Computed values

Calculations on C2H8N6NiS2 (space group P21/c) (at 2 GPa) with HSE06 hybrid DFT yield a calculated bandgap of 3.3 eV.

With DFT (PBEsol), we obtain for Ca3SiO (space group Pnma) (-0.75% uniaxial strain along [100]) a calculated bandgap of 0.0 eV. When unstrained Ca3SiO (Pnma) is measured, the band gap is 0.87 eV (powder, diffuse reflectance).

Calculations on DyAgCu4 (space group F-43m) ((111)-plane biaxial strain: -1%) with HSE06 hybrid DFT yield a calculated bandgap of 0.0 eV.

With B3PW91, we obtain for C6F8O4 (space group P-1) (+1.5% uniaxial strain along [100]) a calculated bandgap of 4.8 eV.

Calculations on MnFe4Co2Pd (space group I4/mmm) with HSEsol yield a calculated bandgap of 0.0 eV.

Calculations on ordered Ga0.25Al0.75P0.5As0.5 (space group Cmm2) with DFT-LDA yield a calculated bandgap of 1.1 eV.

Calculations on Pb3S2Br2 (space group C2/m) with HSE06 hybrid DFT yield a calculated bandgap of 1.9 eV.

With HSE06 hybrid DFT, we obtain for ordered W0.25Mo0.75S1.75Te0.25 (space group Pm) a calculated bandgap of 1.1 eV.

With HLE16, we obtain for Al7N2P3As2 (space group R3m) a calculated bandgap of 0.2 eV.

With r2SCAN meta-GGA, we obtain for IrNi3Co6Al2 (space group P3m1) a calculated bandgap of 0.0 eV.

With HSE12, we obtain for Ba2ZrGeO6 (space group P4/mmm) (P4/mmm order with 67% unlike pairs) a calculated bandgap of 5.0 eV.

With HSE06 hybrid DFT, we obtain for KNaPH (space group P3m1) (+3% uniaxial strain along [11-20]) a calculated bandgap of 1.7 eV.

Calculations on TiAuAl (space group P63/mmc) with PBEsol+DMFT yield a calculated bandgap of 0.0 eV.

Calculations on InAlS3 (space group R3c) with HSE06@PBE yield a calculated bandgap of 2.6 eV.

With r²SCAN+D3(BJ), we obtain for HfSnSe4 (space group C2/m) (on the lattice of HfSnS4) a calculated bandgap of 0.0 eV.

With HISS+SOC, we obtain for RhPt2Cu4Ni (space group I4/mmm) a calculated bandgap of 0.0 eV.